Simulation summary

Crystal & Space group & Case & Method & Remark & Result & measured \\
\hline
CsCl-type MgAg & - & (111)-plane biaxial strain: +1.5% & EAM (force field) & - & lowest optical phonon at the zone centre (negative if imaginary) 217.8 cm⁻¹ & - \\
V$_3$PdHg$_8$ & P4/mmm & same cell size and shape as V$_3$PdZn$_8$ & optB86b-vdW & doubtful: the average over energy may be far from the value at the Fermi level itself, and can even change the other way & density of states within about 0.4 eV of the Fermi level 0.719 states/eV per atom & - \\
ordered Cs$_{0.5}$Rb$_{0.5}$BaCl$_3$ & P4/mmm & - & DFT-PBEsol & - & density 2.817 g/cm³; mean distance to the nearest neighbour 3.206 Å; lattice constant a 5.925 Å; lattice constant c 11.85 Å; mean distance from the Ba site to its 6 nearest neighbours 2.963 Å & - \\
LaY$_2$LuO$_6$ & P3m1 & +4.5% [0001] uniaxial strain & DFT-PBE & - & volume 14.5 Å³/atom & - \\
NaLuO$_2$ & I4$_1$/amd & (001)-plane biaxial strain: +1.5% & PET-OMat-S (machine-learned potential) & - & energy relative to the unstrained cell 4.398 meV/atom; mean in-plane stress, positive in tension 3.581 GPa & - \\
Fe3CoAu2 & P3m1 & - & SCAN & - & net moment 1.78 μB/atom & - \\
1T-hafnium disulfide & - & +2% [1$\bar{1}$00] uniaxial strain & PBE+D3(BJ) & - & hole mass (harmonic mean over directions) 0.673 m_e; energy relative to the unstrained cell 3.545 meV/atom; uniaxial stress, positive in tension 2.705 GPa & - \\
GeHfCSn & P3m1 & - & PET-OMat-S (machine-learned potential) & - & volume 19.9 Å³/atom & - \\
half-Heusler ScNiSb & F$\bar{4}$3m & - & MACE-MPA-0 (machine-learned potential) & without LO-TO splitting & top optical phonon 234 cm-1 & - \\
GaAl$_2$Sb$_3$ & P3m1 & - & DFT-r2SCAN & - & volume 29.3 Å³/atom & - \\
ordered AlAs$_{0.5}$Sb$_{0.5}$ & R3m & (0001)-plane biaxial strain: +0.75% & HSE06@PBE & - & calculated smallest direct gap 0.908 eV & - \\
AuITe2 & Pmma & ε_biax = -3% in the (010) plane & MACE-MPA-0 (machine-learned potential) & - & energy relative to the unstrained cell 6.564 meV/atom; mean in-plane stress, positive in tension -1.093 GPa & - \\
CrSe$_2$O$_6$ & P2$_1$/c & - & DFT-PBE & - & net moment 0.22 μB/atom & - \\
ZrSiN$_2$O & Cc & - & rev-vdW-DF2 & doubtful: it includes the strain energy of another functional's geometry & energy of formation -1.90 eV/atom & - \\
orthorhombic lithium magnesium nitride & - & (100)-plane biaxial strain: -4.5% & DFT-PBE & - & calculated band gap 2.15 eV & unstrained LiMgN (alloy, Fm-3m): band gap 3.2 eV (photoacoustic spectroscopy) \\
W$_6$CoCu & Pm$\bar{3}$ & - & MACE-MPA-0 (machine-learned potential) & - & energy of formation 0.15 eV/atom & - \\